With DFT (LDA), we obtain for tetragonal In2CdF4 (I4/mmm) (remark: doubtful) a relative permittivity ε_r (electronic contribution, averaged over directions) of 8.311 and an orientationally averaged refractive index in the long-wavelength limit of 2.883.

With SevenNet-l3i5 (machine-learned potential), we obtain for Mg2Zn2S3Te (R3m) (+1.5% biaxial strain in the (0001) plane) a lowest optical phonon frequency at Γ (imaginary shown as negative) of 35.80 cm-1.

Calculations on rhombohedral Pb4SnSTe4 (R-3m) (+2% biaxial strain in the (10-10) plane) with GW (G₀W₀@r2SCAN) yield a calculated lowest direct band-gap energy E_dir of 0.680 eV.

Calculations on NbAu2 (I4/mmm) with DFT (r2SCAN) yield an electronic DOS in a window of about ±0.2 eV centered on the Fermi energy of 0.640 states/eV per atom, a ⟨v_F⟩ of 3.876 10⁵ m/s, a directionally averaged bare plasma frequency of 4.058 eV, a bare in-plane plasma frequency ω_p,ab of 4.078 eV, an ω_p ∥ c of 4.016 eV and a direction-averaged ρλ of 13.22 10⁻¹⁶ Ω m².

Calculations on tetragonal Zn3S2Te (I-4m2) (+2.4% biaxial strain in the (001) plane) with r2SCANh yield a calculated lowest direct band-gap energy E_dir of 2.252 eV.

Calculations on monoclinic HgZn2Se3 (C2) with DFT-PBEsol yield a lowest optical phonon frequency at Γ (imaginary shown as negative) of 39.53 cm-1.

Calculations on trigonal SiP (P-3m1) (+2% biaxial strain in the (0001) plane) with PBEsol on HSE06 bands with spin–orbit coupling yield a direction-averaged hole drift mobility at room temperature of 422.9 cm²/Vs, an average hole drift mobility in the plane of strain at room temperature of 225.1 cm²/Vs and a 300 K hole mobility in the direction normal to the strained plane of 818.4 cm²/Vs.

Calculations on tetragonal Ba4BiTeSBr (I-4m2) with hybrid DFT (HSE06) yield a formation energy per atom of -1.88 eV per atom.

With r2SCAN+rVV10, we obtain for Cu2HgPbS4 (I-42m) (+2% biaxial strain in the (001) plane) an electronic DOS in a window of about ±0.2 eV centered on the Fermi energy of 0.227 states/eV per atom, a strain-induced change in total energy of 2.915 meV/atom and an avg. in-plane stress (+ = tension) of 1.075 GPa.

With DFT (r2SCAN), we obtain for orthorhombic InAl2As3 (Imm2) (-3.6% biaxial strain in the (001) plane) an a of 3.959 Å, a cell parameter along the b axis of 11.88 Å, a unit cell dimension c of 6.021 Å, a crystal density of 4.615 g/cm^3, an average nearest-neighbor distance of 2.452 Å and a shortest As–neighbor distance in the first coordination shell of 2.418 Å.

With DFT (LDA), we obtain for In2Al2PAs3 (Cm) a volume of 24.1 Å3/atom.

With MACE-MPA-0 (machine-learned potential), we obtain for trigonal Sc3GaAl2N6 (P3m1) (on the lattice of In3GaAl2N6) (remark: without LO-TO splitting) a highest Γ-point phonon frequency of 661 cm-1.

Calculations on tetragonal K2MnCl5Br (I4mm) with DFT-PBEsol yield a largest atomic spin magnetic moment of 2.805 Bohr magnetons.

Calculations on Y3Ni2Ag (P4/mmm) with PBEsol+DMFT yield a maximum PM-phase persistent d-shell moment of 0.068 Bohr magnetons, a largest instantaneous d-shell moment m_inst of 1.015 Bohr magnetons and a mass enhancement factor of 1.136.

With TPSS, we obtain for FeSi-type PtAl (+3.6% uniaxial strain along [111]) a volume of 14.8 Å3/atom.

Calculations on monoclinic InGaBAlSb4 (Pm) with PET-OMAD-S (machine-learned potential) (remark: without LO-TO splitting) yield a highest Γ-point phonon frequency of 484 cm-1.

Calculations on monoclinic MoP2 (C2/m) with PET-OMat-S (machine-learned potential) yield a formation energy per atom of -0.50 eV per atom.

With hybrid DFT (HSE06), we obtain for trigonal In4Ga2P3As3 (P3m1) (at 1 GPa) a calculated band gap of 0.84 eV.

Calculations on trigonal HgZn2Te3 (P3m1) with DFT (r2SCAN) yield a formation energy per atom of -0.42 eV per atom.

With DFT-PBEsol, we obtain for TaRh2 (Cmcm) (-2.4% biaxial strain in the (010) plane) an electronic DOS in a window of about ±0.2 eV centered on the Fermi energy of 0.683 states/eV per atom, a strain-induced change in total energy of 22.00 meV/atom and an avg. in-plane stress (+ = tension) of -10.20 GPa.

When ZrGa2 (Cmmm) is measured, the volume is 17.69 Å³/atom (diffraction). Calculations on hexagonal ZrGa2 (P6/mmm) with DFT (r2SCAN) yield a volume of 17.7 Å3/atom.

With vdW-DF3-opt1, we obtain for orthorhombic AgIn (Pmma) an electronic DOS in a window of about ±0.2 eV centered on the Fermi energy of 0.283 states/eV per atom and a ⟨v_F⟩ of 9.148 10⁵ m/s.

Calculations on AlBr2I (P-1) with DD-PBE0 yield a calculated band gap of 5.90 eV.

With SCAN+rVV10, we obtain for orthorhombic ordered Si0.5Ge0.125Sn0.375 (Pmm2) an electronic DOS in a window of about ±0.2 eV centered on the Fermi energy of 0.022 states/eV per atom.